When AlIn3P2As2 (space group Pm, No. 6) is calculated with DFT-PBE, the volume per atom is 26.6 Å^3/atom. We ran DFT-PBEsol on GaAlO3 (space group R3m, No. 160) (+2% biaxial strain in the (0001) plane, other dimensions held) and found that its conduction-band effective mass is 0.29 m_e. When Cs2Pb2Cl3Br3 (space group P4mm, No. 99) is calculated with PET-MAD-S 1.6 (machine-learned potential), the formation energy per atom is -1.69 eV/atom. We ran SevenNet-0 (machine-learned potential) on SrAg4PBi (space group R3m) (remark: without LO-TO splitting) and found that its highest optical phonon frequency at Γ is 204 cm^-1. When PtPdNi2Si4 (space group Pm) (+1.6% biaxial strain in the (001) plane) is calculated with DFT-PBEsol, the D(E) averaged from about 0.2 eV below to about 0.2 eV above EF is 0.254 states/eV per atom, the total energy per atom referenced to zero strain is 5.971 meV per atom and the average in-plane stress (σxx + σyy)/2 (tensile > 0) is 4.283 GPa. In experiments on GaAs (F-43m), the Poisson's ratio is 0.24, the longitudinal speed of sound is 5.24 km/s and the transverse speed of sound is 3.35 km/s (single crystal, 300 K, piezoelectrically active shear mode). In experiments on GaAs (phase not stated), the shear modulus is 46.6 GPa (isotropic average). In experiments on GaAs (zincblende, F-43m), the Young's modulus is 120 GPa. When GaAs (space group P63/mmc, No. 194) is calculated with GFN1-xTB (tight binding), the G_VRH is 15.81 GPa, the polycrystalline Young's modulus (Hill) is 43.89 GPa, the ΔE relative to the ZB phase is 256.0 meV per atom, the νH is 0.388, the longitudinal wave speed cL in a polycrystal is 3.771 km/s and the shear sound speed (polycrystalline) is 1.615 km/s. When SnZnO2 (space group P-6m2, No. 187) (on the lattice of CuZnO2) is calculated with DFT-PBE, the mean NN distance is 2.027 Å and the mean distance between the tin site and the 5 closest atoms is 2.078 Å. We ran PBE+D3(BJ) on bulk Janus 3R-MoSSe and found that its lattice parameter a is 3.216 Å, its lattice parameter c is 18.38 Å, its crystal density is 6.264 g/cm³ and its mean NN distance is 2.444 Å. We ran PET-MAD-S 1.6 (machine-learned potential) on YAl4BN6 (space group P3m1, No. 156) (remark: without LO-TO splitting) and found that its highest optical phonon frequency at Γ is 1137 cm^-1. We ran DFT-PBEsol on SnGe3 (space group P3m1, No. 156) (+0.8% biaxial strain in the (0001) plane) and found that its D(E) averaged from about 0.2 eV below to about 0.2 eV above EF is 0.086 states/eV per atom, its total energy per atom referenced to zero strain is 1.288 meV per atom and its average in-plane stress (σxx + σyy)/2 (tensile > 0) is 1.088 GPa. We ran PET-OMat-S (machine-learned potential) on Zn5S3Te2 (space group C2, No. 5) (+1% uniaxial strain along [010]) and found that its total energy per atom referenced to zero strain is 0.368 meV per atom and its axial stress under uniaxial loading (tensile positive) is 0.495 GPa. In the lab, MgScAlO4 (alloy, R-3m) at ambient pressure shows a highest zone-centre phonon of 840 cm⁻¹ (polarised Raman scattering). We ran DFT-PBEsol on MgScAlO4 (space group R3m, No. 160) (at 8 GPa) (remark: without LO-TO splitting) and found that its highest optical phonon frequency at Γ is 761 cm^-1. We ran DFT-PBE on Ta2ZnGe (space group Pmmm, No. 47) (remark: without LO-TO splitting) and found that its highest optical phonon frequency at Γ is 223 cm^-1. We ran DFT-PBE on FeNiTe2 (space group P-3m1, No. 164) (-1.2% biaxial strain in the (11-20) plane) and found that its volume per atom is 18.2 Å^3/atom. We ran DFT-PBEsol on Al3NPAs (space group P3m1, No. 156) (+2% biaxial strain in the (0001) plane) and found that its relative change in the (0001) interplanar spacing is -1.008 %. In the lab, AlSb (phase not stated) shows a band gap of 1.6 eV (indirect, approximate absorption edge, optical absorption). When wurtzite AlSb is calculated with GW (G₀W₀@LDA), the theoretical band-gap energy is 1.29 eV. When CrTiCN (space group P4/mmm) is calculated with MACE-MPA-0 (machine-learned potential), the G_VRH is 150.0 GPa, the polycrystalline Young's modulus (Hill) is 376.0 GPa, the elastic tensor component C11 is 482.4 GPa, the elastic tensor component C12 is 180.7 GPa, the elastic tensor component C13 is 106.0 GPa and the elastic tensor component C33 is 534.4 GPa. When HfZrO4 (space group P-4m2, No. 115) is calculated with DFT-PBE, the theoretical band-gap energy is 4.32 eV. We ran DFT-PBE on LiBaBiTeO6 (space group F-43m, No. 216) (remark: doubtful) and found that its orientationally averaged effective hole mass (harmonic average) is 1.396 m_e. We ran DFT-PBE on CoAgSn2 (space group P-3m1, No. 164) and found that its bulk modulus B0 is 78 GPa. We ran DFT-PBE on WGe (space group P-6m2, No. 187) and found that its volume per atom is 16.1 Å^3/atom. As measured, unstrained SiC (6H, P63mc) has a hole mass of 1 m_e. We ran mBJ on 6H-SiC (space group P63mc, No. 186) (+1.6% biaxial strain in the (0001) plane) and found that its orientationally averaged effective hole mass (harmonic average) is 0.515 m_e. When YBiAlN3 (space group Imm2, No. 44) (at 4 GPa) is calculated with DFT (LDA), the theoretical band-gap energy is 0.93 eV. When Mo6NiSe8 (space group R-3) is calculated with DFT (LDA), the net spin moment is 0.00 μB/atom. When CuAu-ordered InGaP2 is calculated with PBE+D3(BJ), the orientationally averaged effective hole mass (harmonic average) is 0.167 m_e. We ran DFT-r2SCAN on TlSe-type TlInS2 (+1.5% shear strain between [001] and [100]) (remark: without LO-TO splitting) and found that its highest optical phonon frequency at Γ is 337 cm^-1. When Mo2ReS6 (space group P3m1) (at 1 GPa) is calculated with PBE+D3(BJ), the volume per atom is 16.8 Å^3/atom. In experiments on unstrained ZnS (β, F-43m), the band gap is 3.6 eV (0 K). When zinc-blende ZnS (-0.5% uniaxial strain along [110]) is calculated with PBE+D3(BJ), the theoretical lowest direct band-gap energy E_dir is 2.158 eV. We ran DFT (LDA) on In6GaAlN8 (space group P3m1) (-1.5% biaxial strain in the (0001) plane) and found that its relative change in the (0001) interplanar spacing is 1.060 %. We ran PET-OMat-S (machine-learned potential) on CuSe (space group P4/nmm, No. 129) (remark: doubtful: it includes the strain energy of another functional's geometry) and found that its E − E(P63/mmc) is 41.06 meV per atom. We ran DFT (LDA) on Ge2VBiS5 (space group P3m1, No. 156) and found that its net spin moment is 0.22 μB/atom. When MoNbS4 (space group Cmmm, No. 65) is calculated with DFT-r2SCAN, the crystal density is 4.520 g/cm³, the mean NN distance is 2.402 Å, the lattice parameter a is 8.370 Å, the b lattice parameter is 8.432 Å, the lattice parameter c is 3.301 Å and the mean distance between the niobium site and the 6 closest atoms is 2.444 Å.